DFT results

compound & space group & theory & remark & result & experimental value \\
\hline
SrNiF$_6$ (strontium nickel fluoride) & R$\bar{3}$m, No. 166 & r2SCAN & - & a-axis length 7.106 Å; c lattice constant 6.625 Å; D$_{calc}$ 4.476 g/cm3; mean nearest-neighbour (NN) spacing 1.884 Å; smallest first-neighbour distance of nickel 1.774 Å; longest Ni bond length in the first coordination shell 1.774 Å & a = 7.074, c = 6.656 Å (diffraction) \\
intermetallic Ti$_4$NiPd & Cmmm, No. 65 & PET-OMat-S (machine-learned potential) & without LO-TO splitting & maximum zone-center phonon frequency (no LO-TO splitting) 307 cm^-1 & - \\